Simulation summary

crystal	symmetry	case	functional	volume per atom [Å^3/atom]	experiment
Sn₃Si₇C₂	P3m1, No. 156	-	GGA-PBE	21.7	-
cubic PbTiO₃	Pm-3m, No. 221	-	GGA-PBE	12.5	PbTiO3 (P4mm): volume 12.62 Å³/atom (298 K, diffraction)
Ti₂CN	R-3m, No. 166	-	PET-OMAD-S (machine-learned potential)	9.6	-
Mo₅Ag	P2/m, No. 10	uniaxially strained by +2% along [001]	EAM (force field)	16.3	-
CsLaCl₄	R-3m, No. 166	under 4.5 GPa pressure	SevenNet-0 (machine-learned potential)	30.0	-
WMoS4	P-3m1	-	rev-vdW-DF2	17.9	-
HfTiGe₂O₈	I-4, No. 82	-	GGA-PBEsol	9.8	-
Sn	Fm-3m	-	DFT-LDA	25.7	Sn (I41/amd): volume 27.05 Å³/atom (diffraction)
In₆AlP₃Sb₄	R3m, No. 160	under 0.5 GPa pressure	GGA-PBEsol	29.5	-
Cd₂AsCl	R3m, No. 160	-	GGA-PBEsol	28.6	-
SnGeSi₆	R3m, No. 160	under 1 GPa pressure	DFT-LDA	21.0	-
CrGeSeTe	R3m, No. 160	-	MACE-MPA-0 (machine-learned potential)	23.5	-